r2SCAN+rVV10 run on Cu₂Ge₂Se₃ in I2₁3 finished: bulk modulus = 50 GPa
DFT (r2SCAN) run on Dy₂O₃ in R-3c finished: bulk modulus = 154 GPa [expt.: Dy2O3 (Ia-3): bulk modulus = 144 GPa (powder, sonic resonance)]